Simulation summary

t-Te, biaxially strained by +1% in the (0001) plane; GW (G0W0 from PBE); computed VBM–CBM gap: 0.56 eV; vs measured: unstrained Te (P3221): band gap 0.33 eV
trigonal VSnZrSe6 in #156; DFT (PBE); total magnetic moment per atom: 0.13 μB/atom
tetragonal ScBa2NbO6 in #123; r2SCAN meta-GGA; computed VBM–CBM gap: 0.91 eV
Mn3CoN in R3m; DFT-LDA; computed VBM–CBM gap: 0.00 eV
NiAs-type CrTe in #194, -3% biaxial strain in (0001), no Poisson relaxation; DFT-LDA; density of states within about 0.2 eV of the Fermi energy: 0.752 states/eV per atom; average Fermi velocity: 3.573 10⁵ m/s; near-E_F spin polarization: 23.90 %; largest on-site spin moment: 3.366 Bohr magnetons; vs measured: unstrained CrTe (NiAs type, P63/mmc): ordered moment 2.45 μB (for Cr)
rhombohedral GeHfCSn in #160; DFT (PBEsol); density of states within about 0.2 eV of the Fermi energy: 0.376 states/eV per atom; average Fermi velocity: 7.212 10⁵ m/s
tetragonal SmMn2Si2 in #139, biaxially strained by -1% in the (001) plane; r2SCAN meta-GGA; total magnetic moment per atom: 1.99 μB/atom
simple cubic Bi; r²SCAN+D4; average volume per atom: 34.0 A^3/atom; vs measured: Bi (R-3m): volume 34.99 Å³/atom (4 K, diffraction)
tetragonal SnSiO4 in #113; DFT (PBEsol); average volume per atom: 9.9 A^3/atom
rhombohedral Ta4Nb3C7 in #166; PET-OMat-S (machine-learned potential); frequency of the lowest Γ-point optical mode (negative values denote imaginary frequencies): 63.15 cm⁻¹
trigonal GaInP2 in #156; PBE+D3(BJ); computed direct gap E_g,dir: 0.683 eV; vs measured: Ga0.5In0.5P (alloy, F-43m): band gap 1.85 eV (direct)
trigonal Cu2GaAlO4 in #164, biaxially strained by +3.6% in the (10-10) plane; DFT (PBEsol); frequency of the lowest Γ-point optical mode (negative values denote imaginary frequencies): 72.39 cm⁻¹
trigonal Sc2InN3 in #164; DFT (PBEsol); m_h* (harmonic average over directions): 0.403 m0
monoclinic Ti7NbN8 in #12; GFN1-xTB (tight binding); average volume per atom: 8.6 A^3/atom
rhombohedral In3GaYN5 in #160; DFT (PBE); computed VBM–CBM gap: 0.19 eV
W3MoSe8 in P-6m2, at 8 GPa; GFN1-xTB (tight binding); average volume per atom: 17.1 A^3/atom
tetragonal Zn4SSeTe2 in #123; SevenNet-l3i5 (machine-learned potential); average volume per atom: 21.4 A^3/atom
rhombohedral LiPt2S3 in #166; DFT (PBEsol); average volume per atom: 18.6 A^3/atom
hexagonal TaTiCo6 in #187; DFT (PBE); density of states within about 0.2 eV of the Fermi energy: 1.048 states/eV per atom
trigonal MnCoNi in #156; DFT-LDA; total magnetic moment per atom: 1.15 μB/atom
BaCd3O4 in Pm-3m; DFT (PBE); formation energy per atom: -1.21 eV/atom
rhombohedral NaLiClBr in #160, uniaxial ε_[0001] = -2.25%, ε_⊥ = 0; MS2 (remark: doubtful); m_h* (harmonic average over directions): 1.109 m0
β-tin Ge; r2SCAN meta-GGA; average volume per atom: 18.6 A^3/atom; vs measured: Ge (Fd-3m): volume 22.63 Å³/atom (298 K, diffraction)
rhombohedral InAlPAs in #160; DFT (PBE); a-axis lattice constant: 4.118 Å; lattice parameter c: 20.34 Å; density: 4.131 g/cm3; mean distance to the closest neighbouring atom: 2.498 Å